{"compound": "KCdSb", "space_group": "P63/mmc", "method": "DFT-HSE06", "remark": "without LO-TO splitting", "highest phonon wavenumber at q = 0 (without LO–TO splitting) [cm^-1]": 168}
{"compound": "Ta3W2V", "space_group": "P4/mmm", "method": "vdW-DF3-opt1", "remark": "without LO-TO splitting", "highest phonon wavenumber at q = 0 (without LO–TO splitting) [cm^-1]": 242}
{"compound": "Pb2Sn2SSe3", "space_group": "Pmm2", "method": "DFT-r2SCAN", "remark": "without LO-TO splitting", "highest phonon wavenumber at q = 0 (without LO–TO splitting) [cm^-1]": 194}
{"compound": "InAlPb2", "space_group": "P4/mmm", "method": "DFT-PBEsol", "remark": "without LO-TO splitting", "highest phonon wavenumber at q = 0 (without LO–TO splitting) [cm^-1]": 183}
{"compound": "FeNi2Te4", "space_group": "C2/m", "system": "+1% (001) biaxial strain", "method": "DFT-r2SCAN", "remark": "without LO-TO splitting", "highest phonon wavenumber at q = 0 (without LO–TO splitting) [cm^-1]": 205}
{"compound": "Hf2S", "space_group": "P63/mmc", "system": "ε_[11-20] = -1.2%, uniaxial", "method": "optPBE-vdW", "remark": "without LO-TO splitting", "highest phonon wavenumber at q = 0 (without LO–TO splitting) [cm^-1]": 306}
{"compound": "Cs4Na2Li2TeSe3", "space_group": "Fmm2", "system": "at 3 GPa", "method": "PET-OMat-S (machine-learned potential)", "remark": "without LO-TO splitting", "highest phonon wavenumber at q = 0 (without LO–TO splitting) [cm^-1]": 307}
{"compound": "GaAlS3", "space_group": "R3c", "method": "DFT-PBEsol", "remark": "without LO-TO splitting", "highest phonon wavenumber at q = 0 (without LO–TO splitting) [cm^-1]": 393}
{"compound": "CaZn", "space_group": "Pm-3m", "method": "BEEF-vdW", "remark": "without LO-TO splitting", "highest phonon wavenumber at q = 0 (without LO–TO splitting) [cm^-1]": 151}
{"compound": "CoInSi", "space_group": "P21/m", "system": "+2% (010) biaxial strain", "method": "DFT-r2SCAN", "remark": "without LO-TO splitting", "highest phonon wavenumber at q = 0 (without LO–TO splitting) [cm^-1]": 397}
{"compound": "Ti5Rh", "space_group": "P4/mmm", "method": "DFT-PBEsol", "remark": "without LO-TO splitting", "highest phonon wavenumber at q = 0 (without LO–TO splitting) [cm^-1]": 305}
{"compound": "Ba4BiTaO8", "space_group": "Cmmm", "method": "DFT-r2SCAN", "remark": "without LO-TO splitting", "highest phonon wavenumber at q = 0 (without LO–TO splitting) [cm^-1]": 792}
{"compound": "PtSBr2", "space_group": "P21/m", "system": "+1% (100) biaxial strain", "method": "rVV10", "remark": "without LO-TO splitting", "highest phonon wavenumber at q = 0 (without LO–TO splitting) [cm^-1]": 357}
{"compound": "Zr2TaSe4Te2", "space_group": "C2/m", "method": "rVV10", "remark": "without LO-TO splitting", "highest phonon wavenumber at q = 0 (without LO–TO splitting) [cm^-1]": 233}
{"compound": "InGa3P3As", "space_group": "Amm2", "system": "-0.5% uniaxial strain along [001]", "method": "MACE-MPA-0+D3(BJ) (machine-learned potential)", "remark": "without LO-TO splitting", "highest phonon wavenumber at q = 0 (without LO–TO splitting) [cm^-1]": 362}
{"compound": "KAlSiO4", "space_group": "I-4", "method": "DFT-HSE06", "remark": "without LO-TO splitting", "highest phonon wavenumber at q = 0 (without LO–TO splitting) [cm^-1]": 1045}
{"compound": "AgYSSe", "space_group": "R3m", "system": "using the NaYSSe cell parameters", "method": "DFT-HSE06", "remark": "without LO-TO splitting", "highest phonon wavenumber at q = 0 (without LO–TO splitting) [cm^-1]": 240}
{"compound": "Hf5C", "space_group": "R-3m", "method": "r²SCAN+D3(BJ)", "remark": "without LO-TO splitting", "highest phonon wavenumber at q = 0 (without LO–TO splitting) [cm^-1]": 607}
{"compound": "NaFePb2O6", "space_group": "R3", "method": "MACE-MPA-0 (machine-learned potential)", "remark": "without LO-TO splitting", "highest phonon wavenumber at q = 0 (without LO–TO splitting) [cm^-1]": 562}
{"compound": "NaAgCdSiTe4", "space_group": "I-4", "system": "using the NaAgZnSiTe4 cell parameters", "method": "HISS", "remark": "without LO-TO splitting", "highest phonon wavenumber at q = 0 (without LO–TO splitting) [cm^-1]": 391}
{"compound": "TlInZnSiTe4", "space_group": "I222", "method": "DFT-r2SCAN", "remark": "without LO-TO splitting", "highest phonon wavenumber at q = 0 (without LO–TO splitting) [cm^-1]": 346}
{"compound": "NaHgBiF6", "space_group": "P3", "method": "DFT-r2SCAN", "remark": "without LO-TO splitting", "highest phonon wavenumber at q = 0 (without LO–TO splitting) [cm^-1]": 405}
{"compound": "Sr2AuO2Cl", "space_group": "R-3m", "method": "DFT-r2SCAN", "remark": "without LO-TO splitting", "highest phonon wavenumber at q = 0 (without LO–TO splitting) [cm^-1]": 598}
{"compound": "Mg5ZnTe6", "space_group": "P-31m", "system": "ε = +2% along [0001], all other strain components zero", "method": "PET-MAD-S 1.6 (machine-learned potential)", "remark": "without LO-TO splitting", "highest phonon wavenumber at q = 0 (without LO–TO splitting) [cm^-1]": 276}
{"compound": "Pb2Hg4STe5", "space_group": "P3m1", "method": "DFT-r2SCAN", "remark": "without LO-TO splitting", "highest phonon wavenumber at q = 0 (without LO–TO splitting) [cm^-1]": 172}
{"compound": "K2TlCl3", "space_group": "Immm", "method": "DFT-PBEsol", "remark": "without LO-TO splitting", "highest phonon wavenumber at q = 0 (without LO–TO splitting) [cm^-1]": 142}
{"compound": "AgPbF6", "space_group": "P-1", "method": "DFT-r2SCAN", "remark": "doubtful: it relaxed to a cell whose proportions differ from the given one's by over 8%; without LO-TO splitting", "highest phonon wavenumber at q = 0 (without LO–TO splitting) [cm^-1]": 523}
{"compound": "AgZn2I5", "space_group": "P1", "system": "pressure: 4.5 GPa", "method": "DFT-PBEsol", "remark": "without LO-TO splitting", "highest phonon wavenumber at q = 0 (without LO–TO splitting) [cm^-1]": 215}
{"compound": "YScO2", "space_group": "R-3m", "system": "pressure: 12 GPa", "method": "DFT-HSE06", "remark": "without LO-TO splitting", "highest phonon wavenumber at q = 0 (without LO–TO splitting) [cm^-1]": 707}
{"compound": "MgCd2HgSe4", "space_group": "I-42m", "method": "DFT-HSE06", "remark": "without LO-TO splitting", "highest phonon wavenumber at q = 0 (without LO–TO splitting) [cm^-1]": 278}
{"compound": "In4AsSb3", "space_group": "Pmm2", "method": "DFT (LDA)", "remark": "without LO-TO splitting", "highest phonon wavenumber at q = 0 (without LO–TO splitting) [cm^-1]": 210}
{"compound": "B20 CoSi", "method": "GFN1-xTB (tight binding)", "remark": "without LO-TO splitting", "highest phonon wavenumber at q = 0 (without LO–TO splitting) [cm^-1]": 412, "expt.": "highest zone-centre phonon 420 cm⁻¹ (single crystal, infrared reflectivity)"}